Calculated properties

## SrGa₂B₂O₇ (R32)
DD-RSH-CAM results
calculated minimum direct energy gap: 8.514 eV

## CuPt₄ (I4/m), (001) plane strained biaxially by +1.6%, remaining dimensions unchanged
GGA-PBEsol results
remark: without LO-TO splitting
highest-frequency Γ mode without LO–TO splitting: 172 cm⁻¹

## NbRh (P4/mmm), under biaxial strain of -0.8% in the (100) plane
HSE results
DOS near EF (about ±0.2 eV): 0.679 states/eV per atom
average Fermi velocity: 7.199 10⁵ m/s
energy relative to the unstrained structure: 3.386 meV/atom
mean in-plane stress σ∥ (positive = tensile): -4.436 GPa

## MnBiSbO₆ (P312)
PET-OMat-S (machine-learned potential) results
elastic Debye temperature θD: 365.6 K

## Sc₂NbGaC (P4/mmm)
LDA results
formation energy: -0.6 eV atom⁻¹

## Rh₂Cu₃ (R3̄m), under biaxial strain of +1% in the (0001) plane
r²SCAN results
mean atomic volume: 13 Å^3/atom

## BaSrCa₂As₂O (I4mm), in the unit cell of BaSrCa₂Sb₂O
HSE results
frequency of the lowest Γ-point optical mode (negative values denote imaginary frequencies): 67.07 cm⁻¹

## In₃Al₂AsSb₄ (R3m), under biaxial strain of +1% in the (101̄0) plane
GGA-PBEsol results
mean atomic volume: 31 Å^3/atom

## ordered Al₁.₅In₀.₅S₃ (Cm), under biaxial strain of +1% in the (001) plane
MACE-MPA-0 (machine-learned potential) results
energy relative to the unstrained structure: 1.134 meV/atom
mean in-plane stress σ∥ (positive = tensile): 0.682 GPa

## Sc₈Zr₂MgZn (I4/mmm)
MACE-MPA-0 (machine-learned potential) results
VRH shear modulus G: 30.69 GPa
polycrystalline Young's modulus (Hill): 76.44 GPa
C11: 74.54 GPa
C12: 33.18 GPa
C13: 41.72 GPa
C33: 68.05 GPa

## K₃AlGa₂O₆ (C2/m)
GGA-PBEsol results
formation energy: -2.0 eV atom⁻¹

## ordered InP₀.₂Sb₀.₈ (R3m)
r²SCAN results
frequency of the lowest Γ-point optical mode (negative values denote imaginary frequencies): 26.89 cm⁻¹

## wurtzite-derived Zn2SbN3 (Cmc21)
M08-HX results
calculated minimum direct energy gap: 4.549 eV
experiment: Zn2SbN3 (alloy, P63mc): band gap 1.55 eV (film, 4.25 K, near-band-edge photoluminescence)

## CdSnS₂ (P4/mmm), in the unit cell of CdPbS₂
optB88-vdW results
remark: without LO-TO splitting
highest-frequency Γ mode without LO–TO splitting: 154 cm⁻¹

## Li₂Ga₂Se₃S (C2)
SevenNet-0 (machine-learned potential) results
compression modulus: 33 GPa

## Ti₂Pt₂GeSi (R3m), under biaxial strain of -2% in the (0001) plane
DSH+SOC results
calculated minimum direct energy gap: 1.929 eV

## W₃VGeSi₇ (P4mm)
PET-MAD-S 1.6 (machine-learned potential) results
frequency of the lowest Γ-point optical mode (negative values denote imaginary frequencies): 87.48 cm⁻¹

## SrYSi₄ (I4̄m2)
HSE results
DOS near EF (about ±0.2 eV): 0.257 states/eV per atom

## Ti₂Ru₃PtAl₂ (P4/mmm)
r²SCAN results
formation energy: -0.9 eV atom⁻¹

## BaAl₂H₂ (P3̄m1)
PET-OMAD-S (machine-learned potential) results
frequency of the lowest Γ-point optical mode (negative values denote imaginary frequencies): 129.5 cm⁻¹

## Y2AlSi2 (Immm)
HSE results
formation energy: -0.8 eV atom⁻¹

## In₅GaAs₃PSb₂ (P1), under biaxial strain of -1.2% in the (010) plane
r²SCAN results
remark: without LO-TO splitting
highest-frequency Γ mode without LO–TO splitting: 309 cm⁻¹

## MgIn2SnAs4 (I-42m), at 1 GPa
HSE results
a-axis length: 6.066 Å
lattice parameter c: 12.00 Å
volumetric mass density: 5.058 g cm⁻³
average nearest-neighbor distance ⟨dNN⟩: 2.609 Å
d_min(Sn–first shell): 2.604 Å
maximum first-shell bond length around tin: 2.604 Å

## ordered Ge₂.₅Sn₁.₅C₃ (Cm)
GGA-PBEsol results
remark: without LO-TO splitting
highest-frequency Γ mode without LO–TO splitting: 1314 cm⁻¹

## Ta₂Nb₂AsP₃ (Pmm2)
AM05 results
DOS near EF (about ±0.2 eV): 0.119 states/eV per atom

## In₄Ga₃N₇ (R3m)
PET-OMAD-S (machine-learned potential) results
compression modulus: 146 GPa

## Pd₃PtAg₂S₆ (P3̄m1)
GGA-PBEsol results
remark: doubtful
average electron effective mass: 0.20 m0

## MgCd₂SnO₄ (R3m), in the unit cell of MgCd₂ZnO₄
LDA+U results
DOS near EF (about ±0.2 eV): 0.162 states/eV per atom

## CdGa₂SnAs₄ (I4̄2m)
r²SCAN results
remark: doubtful: the gap is so narrow that the bands may be inverted
average electron effective mass: 0.02 m0

## Sc₂CdO₄ (R3m)
r2SCAN-L results
mean atomic volume: 13 Å^3/atom

## SnCdHg₃S₅ (R3m)
GGA-PBEsol results
mean atomic volume: 27 Å^3/atom

## Ti₃AuN (Pm3̄m), under biaxial strain of +2% in the (001) plane
GGA-PBEsol results
remark: without LO-TO splitting
highest-frequency Γ mode without LO–TO splitting: 696 cm⁻¹